First-principles data

## TaFe$_{3}$ (Fm-3m)
r2SCAN meta-GGA results
crystal density: 11.18 g/cm³
E$_{hull}$ (compound itself excluded from the hull): 47 meV/atom
cohesive energy (E$_{coh}$): 5.50 eV atom⁻¹
DOS at E$_{F}$: 0.58 per eV per atom

## Ba$_{2}$Zn$_{2}$Sb$_{3}$As (I4mm)
r²SCAN+rVV10 results
mean atomic volume: 28.3 Å³ per atom

## hexagonal Laves phase MgIr$_{2}$
DFT (PBE) results
crystal density: 13.70 g/cm³
E$_{hull}$ (compound itself excluded from the hull): 19 meV/atom
cohesive energy (E$_{coh}$): 5.67 eV atom⁻¹
DOS at E$_{F}$: 0.80 per eV per atom

## UCu$_{2}$Ge$_{2}$ (I4/mmm)
r2SCAN meta-GGA results
formation enthalpy: -0.34 eV atom⁻¹

## RbRhSb (P4/nmm)
DFT (PBE) results
computed band gap: 0.00 eV

## V$_{2}$Tc$_{3}$Mn (P-3m1)
r2SCAN meta-GGA results
formation enthalpy: -0.28 eV atom⁻¹

## MgZrN$_{2}$ (I-42d)
r2SCAN meta-GGA results
net magnetic moment μ: 0.00 Bohr magnetons per atom

## Mn$_{2}$CrO$_{6}$ (P4$_{2}$/mnm)
r²SCAN+U results
formation enthalpy: -1.90 eV atom⁻¹

## MgTiNi$_{4}$ (F-43m)
r2SCAN meta-GGA results
crystal density: 6.87 g/cm³
cohesive energy (E$_{coh}$): 4.46 eV atom⁻¹
DOS at E$_{F}$: 0.572 per eV per atom

## KBC$_{7}$ (P-6m2), NM calculation
r2SCAN meta-GGA results
bulk modulus K: 106 GPa

## hemimorphite (Zn$_{4}$Si$_{2}$O$_{7}$(OH)$_{2}$·H$_{2}$O)
DFT (PBE) results
mean atomic volume: 12.0 Å³ per atom
experiment: volume = 11.48 Å³/atom (diffraction)

## MnCoAs (F-43m)
r2SCAN meta-GGA results
mean atomic volume: 14.2 Å³ per atom

## TlIBr2 (R-3m)
r²SCAN+rVV10 results
mean atomic volume: 45.1 Å³ per atom

## Li4Nb2O5 (Pmm2)
r2SCAN meta-GGA results
mean atomic volume: 10.4 Å³ per atom

## BeAlPTe (Pmn21)
r²SCAN+rVV10 results
net magnetic moment μ: 0.00 Bohr magnetons per atom

## PbBiO2Cl (P4/mmm)
r²SCAN+rVV10 results
formation enthalpy: -1.48 eV atom⁻¹

## Ag2MoO4 (Fd-3m)
TASK results
excess of the minimum direct energy gap over E$_{g}$ (DFT, TASK functional): 0.14 eV

## sodium peroxide (Cmce)
DFT (PBE) results
formation enthalpy: -1.05 eV atom⁻¹
experiment: Na2O2 (P-62m): formation enthalpy = -505 kJ/mol (298 K)

## gadolinium borate (Pnma)
r2SCAN meta-GGA results
maximum local moment m$_{max}$: 6.79 Bohr magnetons
magnetization: 0.00 T
magnetic energy difference ΔE = E$_{other}$ − E$_{FM}$ (lowest-energy other order): -4 meV per magnetic atom
experiment: GdBO3 (C2/c): saturation moment per atom = 1.32 μB (powder, 2 K, magnetisation saturated in 9 T)

## Li5BiS4 (R3m)
r²SCAN+rVV10 results
crystal density: 3.35 g/cm³
cohesive energy (E$_{coh}$): 3.52 eV atom⁻¹
DOS at E$_{F}$: 0.017 per eV per atom

## MgZr$_{2}$H$_{6}$ (P-3m1)
r2SCAN meta-GGA results
net magnetic moment μ: 0.00 Bohr magnetons per atom

## LiNiIn2 (Fm-3m)
r2SCAN meta-GGA results
net magnetic moment μ: 0.00 Bohr magnetons per atom

## Cs$_{4}$BiBr$_{3}$ (C2/m)
r2SCAN meta-GGA results
high-frequency dielectric constant: 4.03

## LiAgPbO$_{3}$ (C2/m)
r2SCAN meta-GGA results
computed band gap: 0.45 eV